Computed values

According to PET-OMAD-S (machine-learned potential), aluminum indium oxide (AlInO$_3$) (R3c) (+0.8% biaxial strain in the (0001) plane) has an average volume per atom of 10 Å³ per atom.
According to DFT-PBEsol, strontium titanium tin oxide (SrTi$_2$SnO$_6$) (Fm$\bar{3}$m) has an electron band mass of 0.58 m₀.
According to RPBE, hexagonal close-packed Pd has a density of electronic states g(E) within roughly 0.2 eV on either side of the Fermi level of 2.409 states/eV per atom and a Fermi-surface average of v$_F$ of 2.181 10⁵ m/s.
At the DFT-PBEsol level, intermetallic NbNi$_4$ (I4/m) (remark: without LO-TO splitting) shows a highest-frequency Γ mode without LO–TO splitting of 247 cm⁻¹.
At the PET-OMAD-S (machine-learned potential) level, C$_2$SiW (R3m) (+0.75% uniaxial strain along [0001]) shows an average volume per atom of 12 Å³ per atom.
According to DFT-PBEsol, ScBiMn2O6 (R3) has a maximum local spin moment of 3.938 Bohr magnetons.
According to DFT-PBE, copper aluminum chromium sulfide (CuAlCr$_4$S$_8$) (F$\bar{4}$3m) (+1% uniaxial strain along [111]) has a unit cell dimension a of 9.977 angstrom, a theoretical density of 3.712 g/cc, an avg. NN distance r$_{NN}$ of 2.324 angstrom, a minimum first-shell coordination distance d$_{min}$ of Al of 2.296 angstrom, a largest Al–ligand distance in the first coordination shell of 2.305 angstrom and a mean transverse strain ε$_{trans}$ of -0.273 %. When unstrained CuAlCr4S8 (F-43m) is measured, a = 9.941 Å (300 K, synchrotron powder XRD).
At the DFT-PBE level, rock-salt BrNa (Fm$\bar{3}$m) (-1.2% biaxial strain in the (001) plane) shows a lowest optical phonon frequency at Γ (imaginary shown as negative) of 116.4 cm⁻¹, an average high-frequency dielectric constant of 2.854, a long-wavelength refractive index n$_∞$ averaged over polarisation directions of 1.689 and a birefringence Δn (n$_e$ − n$_o$) of 0.003. As measured, unstrained BrNa (B1, Fm-3m) has a refractive index of 1.6412 (at 589 nm). As measured, unstrained BrNa (Fm-3m) has an electronic permittivity of 2.59.
At the DFT-PBE level, C$_2$GeSi$_2$Sn (Cm) (+1.5% biaxial strain in the (100) plane, other dimensions held) shows an avg. NN distance r$_{NN}$ of 2.051 angstrom, a minimum first-shell coordination distance d$_{min}$ of Si of 1.915 angstrom and a largest Si–ligand distance in the first coordination shell of 2.058 angstrom.
According to DFT-r2SCAN, L12-ordered AgCu$_3$ has a calculated energy gap of 0.0 eV.
According to AM05, intermetallic Ag$_2$Cu$_3$NiSn$_2$ (R3m) (at 3 GPa) has a density of electronic states g(E) within roughly 0.2 eV on either side of the Fermi level of 0.337 states/eV per atom.
According to DFT-PBE, GaAl2P3 (Cm) (+1.5% uniaxial strain along [001]) has a strain energy of 2.235 meV atom⁻¹ and a uniaxial tensile stress (negative in compression) of 2.330 GPa.
At the DFT-PBEsol level, intermetallic Ti$_2$W$_2$Cu (Cm) shows a ΔE$_f$ of 0.1 eV atom⁻¹.
At the DFT-PBE level, InAl3N4 (P3m1) (-0.5% biaxial strain in the (0001) plane) shows a calculated energy gap of 1.4 eV.
At the DFT-PBEsol level, cubic perovskite O$_3$SnTi shows an average volume per atom of 12 Å³ per atom.
At the DFT-PBEsol level, C$_4$GeSi$_3$ (P3m1) (+0.75% biaxial strain in the (0001) plane) shows an average volume per atom of 11 Å³ per atom.
At the PET-OMAD-S+D3(BJ) (machine-learned potential) level, magnesium cadmium zinc selenide (MgCdZn$_2$Se$_4$) (Pm) shows a ΔE$_f$ of -0.7 eV atom⁻¹.
According to DFT-PBE, strontium cobalt zirconium oxide (SrCo$_2$ZrO$_6$) (P4/mmm) (at 9 GPa) (remark: doubtful) has a density of electronic states g(E) within roughly 0.2 eV on either side of the Fermi level of 0.320 states/eV per atom.
According to DFT-PBE, zinc-blende GaN (F-43m) (+3% uniaxial strain along [111], other dimensions held) has a strain energy of 11.40 meV atom⁻¹ and a uniaxial tensile stress (negative in compression) of 10.24 GPa.
At the DFT-r2SCAN level, Zr3GeO8 (Pmmm) shows a theoretical density of 6.225 g/cc, an avg. NN distance r$_{NN}$ of 2.128 angstrom, a unit cell dimension a of 3.572 angstrom, a cell parameter along the b axis of 5.023 angstrom, a lattice constant c of 7.052 angstrom and a ⟨d⟩ from the Ge site to its 8 NNs of 2.106 angstrom.
According to DFT-r2SCAN, tungsten molybdenum nitride (WMoN$_2$) (Cc) (+1% biaxial strain in the (010) plane) has a largest Mo–ligand distance in the first coordination shell of 2.267 angstrom and a lattice strain perpendicular to the (010) planes of -0.851 %.
According to r²SCAN+rVV10, B$_2$NP (P$\bar{6}$m2) has an electron band mass of 0.12 m₀.
According to DFT-PBEsol, intermetallic MoAg (Cmmm) (-0.8% biaxial strain in the (001) plane) has a density of electronic states g(E) within roughly 0.2 eV on either side of the Fermi level of 0.638 states/eV per atom, a Fermi-surface average of v$_F$ of 5.974 10⁵ m/s, a strain energy of 2.768 meV atom⁻¹ and a mean in-plane stress (negative in compression) of -3.494 GPa.
According to DFT-PBEsol, orthorhombic BCr has a density of electronic states g(E) within roughly 0.2 eV on either side of the Fermi level of 0.670 states/eV per atom, a Fermi-surface average of v$_F$ of 3.382 10⁵ m/s, a direction-averaged Drude plasma frequency of 5.400 eV and an orientation-averaged ρλ product of 6.525 10⁻¹⁶ Ω m².
According to SCAN, hafnium carbide (Hf$_3$C$_2$) (P6$_3$/mmc) has a density of electronic states g(E) within roughly 0.2 eV on either side of the Fermi level of 0.245 states/eV per atom.
At the DFT-PBEsol level, δ-Ga$_3$Ni$_5$ (+2% uniaxial strain along [001]) shows a density of electronic states g(E) within roughly 0.2 eV on either side of the Fermi level of 0.500 states/eV per atom, a strain energy of 2.271 meV atom⁻¹ and a uniaxial tensile stress (negative in compression) of 3.139 GPa.
According to MACE-MPA-0 (machine-learned potential), spinel Na$_2$O$_4$W has an average volume per atom of 14 Å³ per atom. Measurements on Na2O4W (Fd-3m) find a volume of 13.59 Å³/atom (298 K, diffraction).
At the optB88-vdW level, InGa3Se3S (P3m1) shows a direction-averaged hole mass m$_h$ (harmonic mean) of 0.210 m₀.
At the MACE-MPA-0 (machine-learned potential) level, HfP$_2$S$_6$ (Fdd2) shows a lowest optical phonon frequency at Γ (imaginary shown as negative) of 26.44 cm⁻¹.
According to SevenNet-l3i5 (machine-learned potential), hafnium molybdenum nitride (HfMo$_2$N$_3$) (P$\bar{3}$m1) has a bulk modulus K of 339 GPa.
According to PET-MAD-S 1.6 (machine-learned potential), Cu2PbO2 (C2/c) (+6.75% shear strain between [100] and [010]) has a strain energy of 3.867 meV atom⁻¹ and a shear stress of 1.252 GPa.
According to r²SCAN+D3(BJ)-ATM, cubic KNbO$_3$ has a structural energy difference relative to the R3m form of 7.92 meV atom⁻¹.